Simulation summary

calcium zirconium sulfide (CaZr3S6) [C2/m] / r2SCAN+rVV10 / plasma frequency for light polarized along a 4.10 eV / plasma frequency along the b axis 4.21 eV / c-axis plasma frequency 1.85 eV / maximum plasma frequency over all directions 4.21 eV
Si2C5 [Pna2_1] / DFT-r2SCAN / highest piezoelectric coupling k² for thickness-longitudinal vibration 7.7 % / largest d_33 over all crystal orientations 18.4 pC/N / largest e_33 over all crystal orientations 0.54 C/m² / maximum e31,f 0.51 C/m² / g_33,max 220.1 mV m/N / highest thin-film figure of merit for energy harvesting (e31,f²/ε) 3.2 GPa
strontium titanium oxide (SrTi3O7) [P2_1/m], (100) slab / DFT-r2SCAN / IP 5.54 eV
Rh3Sn2Bi intermetallic [P-62m], (10-11) slab / DFT-r2SCAN / E_surf 1.24 J/m2
indium aluminum fluoride (InAl2F7) [Pmc2_1], (100) slab / DFT-r2SCAN / E_surf 0.15 J/m2
MgInAsSe [P3m1], donors: 5, acceptors: 5, bias: 0.3 / Kwant, on bands from HSE06 with spin-orbit coupling / tunnelling current density under 0.3 V reverse bias 5.5 log₁₀ of A/cm² / tunneling resistance-area product (RA) at zero bias -5.5 log₁₀ of Ω cm² / peak forward tunneling current density 4.1 log₁₀ of A/cm²
YBeSi [P63/mmc] / DFT-r2SCAN / volume per atom 17.5 Å³ per atom
tetragonal GeP / DFT-r2SCAN / volume per atom 18.0 Å³ per atom [measured: GeP (C2/m): volume = 20.75 Å³/atom (90 K, diffraction)]
FeNi2Pd [P4/mmm] / DFT-r2SCAN / enthalpy of formation -0.10 eV per atom
CdSe [Pa-3], wavelength: 630, thickness: 500, diameter: 5, bias: 0, gap: HSE06, bands: semilocal / a photodiode's simulation (drift-diffusion, with HSE06's gap and AMSET on r2SCAN's bands) / photodiode cut-off frequency 19.89 GHz / QE at 630 nm 94 % / bandwidth × quantum efficiency 18.74 GHz / saturation current density J_sat 789.9 A/cm²
cesium indium antimonide (CsInSb4) [Pnma], temperature: 600, bands: hse06, carriers: electrons, doping: 19 / AMSET without the carriers' screening of phonons (r2SCAN's bands fitted to HSE06's, with spin-orbit coupling) / electron POP scattering rate at 600 K (undoped crystal) 41.5 per ps / n-type Seebeck coefficient S (10¹⁹ cm⁻³, 600 K, AMSET) -257 uV/K
zinc indium aluminum oxide (ZnInAlO4) [P2/m], (001) slab / DFT-r2SCAN / IP 6.78 eV
scandium titanium tantalum nitride (Sc7Ti2TaN10) [P-1] / DFT-r2SCAN / density ρ 5.63 g/cm3 / decomposition energy ΔE_d (compound minus competing phases) 16 meV per atom / energy of cohesion 6.72 eV per atom / Fermi-level density of states 0.24 per eV per atom
bismuth platinum oxide (BiPtO) [P4/nmm] / DFT-r2SCAN / calculated bandgap energy 0.00 eV
ZnGa2GeN4 [I-4], (110) surface / DFT-r2SCAN / E_surf 2.24 J/m2
(NO)(SO2)(BF4) [P-1], element: N / BSE on r2SCAN / energy of the first N K-edge peak below the conduction band minimum (BSE) 8.6 eV / X-ray linear dichroism (XLD) at the nitrogen K edge 26.08 Mb
Cs5RbIn2Bi2As2 [C2/m] / Slack's formula on r2SCAN+rVV10's elastic constants / κ_L (Slack, 300 K) 0.2 W/m-K
gallium tin selenide (Ga2SnSe3) [P6_3mc] / r2SCAN+rVV10 / volume per atom 27.0 Å³ per atom
strontium mercury silicide (Sr4HgSi) [I4mm] / DFT-r2SCAN / density ρ 4.32 g/cm3 / decomposition energy ΔE_d (compound minus competing phases) 128 meV per atom / energy of cohesion 2.36 eV per atom / Fermi-level density of states 0.44 per eV per atom
Ge2WO6 [Cc] / r2SCANh / calculated direct band gap 1.44 eV / calculated electronic band gap E_g with SOC included 1.43 eV / density ρ 6.43 g/cm3 / decomposition energy ΔE_d (compound minus competing phases) 118 meV per atom
lithium copper indium telluride (LiCuIn2Te4) [I-4] / r2SCAN with the gap of HSE06, with independent particles / thin-film extinction coefficient (k) at λ = 248 nm 1.78 / film n at 248 nm 2.55
lead oxide (Pb2O3) [R-3c] / DFT-r2SCAN / enthalpy of formation -0.91 eV per atom [measured: Pb2O3 (P21/c): formation enthalpy = -491.7 kJ/mol (298 K)]
delafossite CuRhO2, (01-12) slab / r2SCAN+rVV10 / E_surf 1.39 J/m2
BeCrB3O7 [R3m] / r2SCAN+U / density ρ 3.47 g/cm3 / decomposition energy ΔE_d (compound minus competing phases) 108 meV per atom